Computed values

| crystal | space group | system | theory | remark | result | experimental value |
|---|---|---|---|---|---|---|
| Lu2ScAlO6 | R3 | Zr substituting for Sc, 1 in 4 | r2SCAN+rVV10 | - | computed width of the largest electronic gap close to E_F 3.323 eV; computed gap between the highest occupied and lowest unoccupied levels 1.085 eV | - |
| SrTa4O11 | P6_322 | oxygen-site silicon (site 3 of 3), substituted fraction x = 1/22 | r2SCANh | - | computed width of the largest electronic gap close to E_F 2.598 eV; computed gap between the highest occupied and lowest unoccupied levels 1.308 eV | - |
| Ba3Ti2MnO9 | P-3m1 | neutral manganese-on-titanium antisite, 45 atoms/cell | DFT-HSE06 | doubtful: the cells may differ in a second way, such as a distortion that only some of them made, so their differences needn't come from the stated change | computed width of the largest electronic gap close to E_F 2.423 eV; computed gap between the highest occupied and lowest unoccupied levels 2.423 eV | - |
| CaY2O4 | Fd-3m | yttrium-site vanadium, substituted fraction x = 1/16 | HSE06+SOC | doubtful | computed width of the largest electronic gap close to E_F 3.362 eV | - |
| BaCaGeS4 | P2_1/m | neutral germanium-on-calcium antisite, 56 atoms/cell | RS-DDH+SOC | - | computed width of the largest electronic gap close to E_F 3.865 eV; computed gap between the highest occupied and lowest unoccupied levels 3.865 eV | - |
| NaBaGaF6 | P312 | - | RS-DDH | - | computed width of the largest electronic gap close to E_F 11.58 eV; computed gap between the highest occupied and lowest unoccupied levels 11.58 eV | - |
| NaLiMnS2 | P1 | neutral Li vacancy, 30-atom cell | DFT-HSE06 | doubtful: the moment doesn't fit the electron count, so bands are partly filled on this k-mesh | computed width of the largest electronic gap close to E_F 3.186 eV; computed gap between the highest occupied and lowest unoccupied levels 0.000 eV; net spin magnetisation per cell 0.500 Bohr magnetons; max. atomic spin moment m_s 4.169 Bohr magnetons | - |
| Cd5HgS4Se2 | P3m1 | - | HLE17 | - | computed width of the largest electronic gap close to E_F 1.224 eV; computed gap between the highest occupied and lowest unoccupied levels 1.224 eV | - |
| Li3AlGa2O6 | C2/m | Ni substituting for Li (site 2 of 2), 1 in 12 | DFT-r2SCAN | - | computed width of the largest electronic gap close to E_F 0.952 eV; computed gap between the highest occupied and lowest unoccupied levels 0.308 eV | - |
| Ag2HgSiS2Se2 | C2 | - | DFT-HSE06 | - | computed width of the largest electronic gap close to E_F 1.298 eV; computed gap between the highest occupied and lowest unoccupied levels 1.298 eV | - |
| La2ScFeO6 | P-1 | neutral lithium at an interstitial site, 30 atoms/cell | HSEsol | not the ground state | computed width of the largest electronic gap close to E_F 1.371 eV; computed gap between the highest occupied and lowest unoccupied levels 0.226 eV; net spin magnetisation per cell 14 Bohr magnetons; max. atomic spin moment m_s 4.122 Bohr magnetons | - |
| GaAlPSb | Pm | Se substituting for P (site 1 of 2), 1 in 8 | DFT-r2SCAN | - | computed width of the largest electronic gap close to E_F 0.678 eV; computed gap between the highest occupied and lowest unoccupied levels 0.000 eV | - |
| Ba5Ta4O15 | P-3m1 | oxygen-site hydrogen (site 3 of 3), substituted fraction x = 1/15 | DFT-HSE06 | - | computed width of the largest electronic gap close to E_F 3.856 eV; computed gap between the highest occupied and lowest unoccupied levels 0.000 eV; net spin magnetisation per cell 1 Bohr magnetons; max. atomic spin moment m_s 0.297 Bohr magnetons | undoped Ba5Ta4O15 (P-3m1): band gap = 3.98 eV (powder, UV-vis diffuse reflectance) |
| SrNi2V2O8 | R-3 | neutral vanadium-on-strontium antisite, 52 atoms/cell | HISS | doubtful | computed width of the largest electronic gap close to E_F 3.297 eV | - |
| Y2ScGaN4 | C2/m | neutral hydrogen at an interstitial site, 32 atoms/cell | DFT-HSE06 | - | computed width of the largest electronic gap close to E_F 1.671 eV; computed gap between the highest occupied and lowest unoccupied levels 0.000 eV | - |
| Ga2AlPSb2 | I-4m2 | - | DFT-HSE06 | - | computed width of the largest electronic gap close to E_F 1.140 eV; computed gap between the highest occupied and lowest unoccupied levels 1.140 eV | - |